Calculated properties

Task: estimate the r2SCAN meta-GGA result for NbW₅Ta₂ (space group I4/mmm, no. 139) (on the lattice of NbW5Mo2).
Answer: density of states within about 0.2 eV of the Fermi level 0.447 states/eV per atom

Q: What does r2SCAN+SOC give for TiRh₂ (space group Cmmm, no. 65) (-0.5% biaxial strain in the (001) plane)?
A: The density of states within about 0.2 eV of the Fermi level is 0.655 states/eV per atom, the energy relative to the unstrained cell is 0.753 meV/atom and the mean in-plane stress, positive in tension is -1.755 GPa.

Task: estimate the rSCAN result for HfIrAu₂ (space group P4/mmm, no. 123).
Answer: density of states within about 0.2 eV of the Fermi level 0.687 states/eV per atom and mean Fermi velocity 3.483 10⁵ m/s

Q: What does r2SCAN meta-GGA give for Ca₃Ag₂Zn (space group Cmmm, no. 65)?
A: The density of states within about 0.2 eV of the Fermi level is 0.778 states/eV per atom, the Drude plasma energy (mean over directions) is 6.071 eV and the resistivity times mean free path, ρλ (mean over directions) is 9.954 10⁻¹⁶ Ω m².

Task: estimate the DFT-LDA result for WRu₃C₄ (space group R3m, no. 160) (remark: doubtful: it relaxed to a cell whose proportions differ from the given one's by over 8%).
Answer: density of states within about 0.2 eV of the Fermi level 0.437 states/eV per atom

Task: estimate the HSE06 hybrid DFT result for HfTiMoPd (space group F-43m, no. 216).
Answer: density of states within about 0.2 eV of the Fermi level 0.316 states/eV per atom, mean Fermi velocity 4.632 10⁵ m/s, shear modulus (Hill average) 78.92 GPa, Young's modulus (Hill average) 206.0 GPa, elastic constant C11 312.1 GPa and elastic constant C12 108.7 GPa

Q: What does r2SCAN meta-GGA give for TiMoPt₆ (space group P4/mmm, no. 123)?
A: The density of states within about 0.2 eV of the Fermi level is 0.678 states/eV per atom, the spin polarisation near the Fermi level is 70.69 % and the largest spin moment on one atom is 1.605 μB.

Task: estimate the HSE06 hybrid DFT result for YScZn₂ (space group P4/mmm, no. 123).
Answer: density of states within about 0.2 eV of the Fermi level 0.561 states/eV per atom, mean Fermi velocity 4.733 10⁵ m/s, shear modulus (Hill average) 45.52 GPa, Young's modulus (Hill average) 112.0 GPa, elastic constant C11 104.8 GPa and elastic constant C12 51.57 GPa

Task: estimate the rSCAN result for TaO (tantalum monoxide) (space group P4/nmm, no. 129) (+2.4% uniaxial strain along [001]).
Answer: density of states within about 0.2 eV of the Fermi level 0.643 states/eV per atom and mean Fermi velocity 3.844 10⁵ m/s

Task: estimate the vdW-DF2 result for HfAg₅ (space group P4/mmm, no. 123).
Answer: density of states within about 0.2 eV of the Fermi level 0.563 states/eV per atom

Q: What does WC give for L12 TiPd₃ (+2% biaxial strain in the (001) plane, other dimensions held)?
A: The density of states within about 0.2 eV of the Fermi level is 0.669 states/eV per atom, the mean Fermi velocity is 1.913 10⁵ m/s, the energy relative to the unstrained cell is 17.18 meV/atom and the mean in-plane stress, positive in tension is 8.523 GPa.

Q: What does mBEEF give for HfZrNb2Ge2 (space group I4mm)?
A: The density of states within about 0.2 eV of the Fermi level is 0.468 states/eV per atom.

Task: estimate the DFT (PBEsol) result for L12 TaCo₃ (space group Pm-3m, no. 221) (+0.75% biaxial strain in the (001) plane).
Answer: density of states within about 0.2 eV of the Fermi level 0.990 states/eV per atom, mean Fermi velocity 2.521 10⁵ m/s, energy relative to the unstrained cell 1.693 meV/atom and mean in-plane stress, positive in tension 3.031 GPa

Task: estimate the r2SCAN meta-GGA result for ScIrGa₂ (space group Cmcm, no. 63) (at 1.5 GPa).
Answer: density of states within about 0.2 eV of the Fermi level 0.543 states/eV per atom

Task: estimate the LAK result for GaAl3N3As (space group Cm) (at 8 GPa).
Answer: density of states within about 0.2 eV of the Fermi level 0.047 states/eV per atom

Q: What does HSE06 hybrid DFT give for TaNb2Cr2Mo (space group Cmmm)?
A: The density of states within about 0.2 eV of the Fermi level is 0.593 states/eV per atom.

Q: What does DFT-LDA give for VZn₃ (space group P6₃/mmc, no. 194)?
A: The density of states within about 0.2 eV of the Fermi level is 0.681 states/eV per atom, the spin polarisation near the Fermi level is 27.24 % and the largest spin moment on one atom is 0.598 μB.

Task: estimate the r2SCAN meta-GGA result for LaEuPo₂ (space group P4/mmm, no. 123) (+0.75% shear strain between [001] and [100]).
Answer: density of states within about 0.2 eV of the Fermi level 0.463 states/eV per atom, mean Fermi velocity 5.933 10⁵ m/s, spin polarisation near the Fermi level 8.75 %, largest spin moment on one atom 6.966 μB, energy relative to the unstrained cell 0.086 meV/atom and shear stress 0.099 GPa

Task: estimate the r2SCAN meta-GGA result for Ta₄Nb₅ (space group P-3m1, no. 164) (on the lattice of Ta4W5).
Answer: density of states within about 0.2 eV of the Fermi level 1.194 states/eV per atom

Q: What does DFT (PBEsol) give for CuAl₅ (space group P2/m, no. 10)?
A: The density of states within about 0.2 eV of the Fermi level is 0.374 states/eV per atom, the shear modulus (Hill average) is 30.81 GPa, the Young's modulus (Hill average) is 83.13 GPa, the Poisson's ratio (Hill average) is 0.349, the longitudinal speed of sound in a polycrystal is 6.079 km/s and the transverse speed of sound in a polycrystal is 2.927 km/s.

Q: What does LDA (VWN) give for AuSn₂ (space group Pnnm, no. 58) (+1.5% biaxial strain in the (010) plane)?
A: The density of states within about 0.2 eV of the Fermi level is 0.448 states/eV per atom.

Task: estimate the HSE06 hybrid DFT result for La₆Tl₃In (space group Pmm2, no. 25) (remark: doubtful).
Answer: density of states within about 0.2 eV of the Fermi level 0.690 states/eV per atom

Q: What does DFT (PBEsol) give for Hf₂WN (space group Immm, no. 71)?
A: The density of states within about 0.2 eV of the Fermi level is 0.567 states/eV per atom and the mean Fermi velocity is 3.347 10⁵ m/s.

Q: What does r2SCAN meta-GGA give for TaNbPdNi (space group P4mm, no. 99)?
A: The density of states within about 0.2 eV of the Fermi level is 0.574 states/eV per atom, the mean Fermi velocity is 4.071 10⁵ m/s, the Drude plasma energy (mean over directions) is 4.492 eV, the Drude plasma energy (in the basal plane) is 4.803 eV, the Drude plasma energy (along c) is 3.792 eV and the resistivity times mean free path, ρλ (mean over directions) is 12.37 10⁻¹⁶ Ω m².

Q: What does DFT (PBEsol) give for LiAlSn (space group F-43m, no. 216) (on the lattice of LiAlGe)?
A: The density of states within about 0.2 eV of the Fermi level is 0.051 states/eV per atom, the shear modulus (Hill average) is 39.64 GPa, the Young's modulus (Hill average) is 105.8 GPa, the elastic constant C11 is 142.7 GPa, the elastic constant C12 is 88.87 GPa and the elastic constant C44 is 51.39 GPa.

Task: estimate the DFT (PBEsol) result for WRuAl₂ (space group Ama2, no. 40) (remark: doubtful).
Answer: density of states within about 0.2 eV of the Fermi level 0.564 states/eV per atom

Q: What does LDA (VWN) give for NbNi3 (space group Pmmn)?
A: The density of states within about 0.2 eV of the Fermi level is 0.652 states/eV per atom.

Task: estimate the DFT (PBEsol) result for La₂PdCu (space group Amm2, no. 38).
Answer: density of states within about 0.2 eV of the Fermi level 1.027 states/eV per atom, mean Fermi velocity 3.065 10⁵ m/s, shear modulus (Hill average) 13.78 GPa, Young's modulus (Hill average) 38.42 GPa, Poisson's ratio (Hill average) 0.394 and longitudinal speed of sound in a polycrystal 3.214 km/s

Task: estimate the BLYP result for CaLa₂Ir (space group R-3m, no. 166).
Answer: density of states within about 0.2 eV of the Fermi level 1.063 states/eV per atom and mean Fermi velocity 2.939 10⁵ m/s

Q: What does optB88-vdW give for HfTiAg (space group P4/nmm, no. 129)?
A: The density of states within about 0.2 eV of the Fermi level is 0.722 states/eV per atom.

Q: What does DFT (PBEsol) give for MnTe (space group F-43m)?
A: The density of states within about 0.2 eV of the Fermi level is 0.603 states/eV per atom, the mean Fermi velocity is 2.009 10⁵ m/s, the spin polarisation near the Fermi level is -57.86 % and the largest spin moment on one atom is 4.402 μB.
As measured, MnTe (P63/mmc) has an ordered moment of 4.35 μB (single crystal, for Mn, single-crystal neutron diffraction at 90 K).

Task: estimate the AM05 result for Sc2O2Te (space group P-3m1).
Answer: density of states within about 0.2 eV of the Fermi level 0.125 states/eV per atom